First-principles data

Within DFT-PBEsol, BeZn$_3$SeTe$_3$ (Amm2, #38) is found to have an average volume per atom of 25 A^3/atom. BaSi$_2$ (P6/mmm, #191) (under biaxial strain of -1% in the (11-20) plane) was studied in DFT-HSE06, where its average volume per atom equals 25 A^3/atom. Measurements on unstrained BaSi2 (P6/mmm) find a volume of 26.87 Å³/atom (diffraction). Te$_2$O$_2$I$_7$Br (P1, #1) was studied in rVV10, where its average volume per atom equals 38 A^3/atom. Hg4SSeTe2 (P3m1) was studied in DFT-r2SCAN, where its average volume per atom equals 32 A^3/atom. Rh$_4$Ni (I4/m, #87) was studied in DFT-PBEsol, where its average volume per atom equals 13 A^3/atom. Within DFT (LDA), Hf$_2$ZrSe$_2$Te$_4$ (P3m1, #156) (uniaxially strained by +1.6% along [11-20]) is found to have an average volume per atom of 27 A^3/atom. Within DFT-r2SCAN, InGa$_2$AlAs$_4$ (P-4m2, #115) is found to have an average volume per atom of 24 A^3/atom. Within optB88-vdW, IrB (P-6m2, #187) is found to have an average volume per atom of 11 A^3/atom. Mg$_3$ZnO$_4$ (P-43m, #215) (at 16 gigapascals) was studied in rigid-ion Morse (force field), where its average volume per atom equals 11 A^3/atom. ScMo$_5$ (Cmmm, #65) was studied in HSE03+SOC, where its average volume per atom equals 16 A^3/atom. InAl$_3$P$_4$ (Pmm2, #25) was studied in DFT-HSE06, where its average volume per atom equals 22 A^3/atom. Fe3SnAl2 (P4/mmm) was studied in DFT-HSE06 (remark: doubtful), where its average volume per atom equals 15 A^3/atom. TaVSi$_2$As$_2$ (P4mm, #99) was studied in DFT-PBEsol, where its average volume per atom equals 15 A^3/atom. MoW2N3 (R32) was studied in HSE12s, where its average volume per atom equals 10 A^3/atom. Within PET-OMAD-S+D3(BJ) (machine-learned potential), Al5N2PAs2 (R3m) is found to have an average volume per atom of 16 A^3/atom. AgAl$_2$S$_3$I (Cm, #8) was studied in MACE-MPA-0+D3(BJ) (machine-learned potential), where its average volume per atom equals 24 A^3/atom. Within rVV10, CoSiSO$_2$ (Pmc2$_1$, #26) (at 4 gigapascals) is found to have an average volume per atom of 12 A^3/atom. Within SevenNet-l3i5 (machine-learned potential), In4GaAs5 (Imm2) is found to have an average volume per atom of 28 A^3/atom. Within HISS, Sc$_3$Al$_2$GaN$_6$ (P3m1, #156) is found to have an average volume per atom of 12 A^3/atom. ScAl$_3$N$_4$ (R3m, #160) (under biaxial strain of +0.75% in the (0001) plane) was studied in vdW-DF, where its average volume per atom equals 12 A^3/atom. In$_4$AlP$_4$As (Imm2, #44) was studied in DFT-r2SCAN, where its average volume per atom equals 25 A^3/atom. Sc$_6$NiRu$_2$Ir$_3$ (C2/m, #12) (uniaxially strained by +2% along [010]) was studied in DFT-HSE06, where its average volume per atom equals 16 A^3/atom. Sc2Se (P4/nmm) was studied in DFT-PBEsol, where its average volume per atom equals 21 A^3/atom. Within r2SCAN+D3(BJ)-ATM, Sr$_2$TlTaO$_6$ (Fm-3m, #225) is found to have an average volume per atom of 14 A^3/atom.